Simulation summary

We ran vdW-DF-cx on GeLi₂Sn₃Te₆ (space group C2/m, monoclinic) (remark: doubtful: it includes the strain energy of another functional's geometry) and found that its formation energy is -0.44 eV atom⁻¹.
In the lab, C9H3Cl2NO2S (C2/c) shows a volume of 13.11 Å³/atom (120 K, diffraction). When C₉H₃Cl₂NO₂S (space group C2/c, monoclinic) is calculated with HSE06+D3, the cell volume per atom is 13.5 Å^3/atom.
We ran HSE06+D3(BJ) on C₃H₃IN₂O₃ (space group P2₁/m, monoclinic) (remark: doubtful) and found that its electron band mass is 6.10 m₀.
We ran r2SCAN+rVV10 on Al₃CoCu₈Ti₄ (space group P4/mmm, tetragonal) (at p = 16 GPa) and found that its DOS near E_F (about ±0.4 eV) is 0.528 states/eV per atom, its spin polarization near the Fermi level is 1.86 % and its largest local magnetic moment (spin contribution) is 1.689 μB.